Measurements on unstrained Al2O3 (C2/m) find a volume of 9.37 Å³/atom (diffraction).
Task: estimate the PBE result for theta-alumina (+1% (001) biaxial strain).
Answer: volume 9.8 Å³/atom

Task: estimate the PBE result for rhombohedral FeBi₂ScO₆ (R3, #146) (+2% (0001) biaxial strain).
Answer: lattice constant a 5.830 Å, lattice constant c 14.26 Å, density 7.295 g/cm³, mean distance to the nearest neighbour 2.076 Å, shortest distance from Fe to its first shell of neighbours 1.991 Å and longest distance from Fe to its first shell of neighbours 2.231 Å

Q: What does PET-OMAD-S+D3(BJ) (machine-learned potential) give for tetragonal CdRbSb (P4/nmm, #129) (+1.2% (001) biaxial strain) (remark: without LO-TO splitting)?
A: The highest zone-center phonon is 145 cm-1.

Task: estimate the non-SCC DFTB (tight binding) result for w-boron nitride (P6₃mc, #186) (-1.2% (0001) biaxial strain).
Answer: lowest optical phonon at the zone centre (negative if imaginary) 464.6 cm⁻¹